Computed values

RPBE predicts that tetragonal HfWSe8 in P422 has a volume of 24.3 A^3/atom.
HSE gives NaLiSb2Se4 in Pmm2 (-1% uniaxial strain along [001]) a computed minimum direct energy gap of 0.498 eV.
In experiments on unstrained SiC (cubic, F-43m), the smallest direct gap is 6.0 eV (300 K). PW91 predicts that 3C-SiC in F-43m (+0.75% uniaxial strain along [110]) has a computed minimum direct energy gap of 4.534 eV.
SevenNet-l3i5 (machine-learned potential) gives rhombohedral V2CO in R-3m (-1.5% biaxial strain in the (0001) plane) a strain energy of 4.085 meV/atom and a ⟨σ_∥⟩ (tension positive) of -4.640 GPa.
GGA-PBE gives NiAl2 in I4/mmm an E_form of -0.40 eV/atom.
Experimentally, SiO2 (P42/mnm) has an optical gap of 8.75 eV (single crystal, 290 K, optical absorption threshold). DFT-LDA predicts that beta-cristobalite silicon dioxide in Fd-3m has a computed minimum direct energy gap of 6.699 eV.
r²SCAN predicts that rhombohedral ScAlN2 in R-3m (R-3m order with 12% unlike pairs) has an E_form of -1.76 eV/atom.
Measurements on unstrained BiOCl (P4/nmm) find a volume of 18.52 Å³/atom (diffraction). MACE-MPA-0+D3(BJ) (machine-learned potential) predicts that tetragonal bismuth chloride oxide in P4/nmm (+2% uniaxial strain along [001]) has a volume of 18.8 A^3/atom.